| Compound | Space group | expt. | Method | V/N [Å^3/atom] |
|---|---|---|---|---|
| CsSnIO6 | P312 | - | r²SCANh | 18.3 |
| BaZnSi | I4_1md | BaZnSi (P63/mmc): volume = 26.90 Å³/atom (diffraction) | r2SCAN meta-GGA | 26.6 |
| Pd37Se30 | Pm-3m | - | r2SCAN meta-GGA | 18.5 |
| elemental silver | Pm-3n | Ag (Fm-3m): volume = 16.87 Å³/atom (diffraction) | r²SCAN+rVV10 | 17.5 |
| AlTaO4 | Cmmm | AlTaO4 (C2/m): volume = 11.73 Å³/atom (diffraction) | PBE0 | 10.3 |
| Nb3WIr2Pt6 | Pmm2 | - | GGA-PBEsol | 15.2 |
| La7O7(O2)4 | Cm | - | r2SCAN meta-GGA | 15.7 |
| MgMoO3 | P-1 | - | r²SCANh | 10.3 |
| LiF | Fm-3m | volume = 8.17 Å³/atom (diffraction) | r2SCAN meta-GGA | 7.9 |
| monoclinic magnesium tungsten oxide | - | volume = 11.00 Å³/atom (diffraction) | r2SCAN meta-GGA | 10.9 |
| Ir8Zn7B2 | I4/mmm | - | r2SCAN meta-GGA | 13.0 |
| Ca5Ag2Sb | I4/mcm | - | r²SCAN+rVV10 | 29.3 |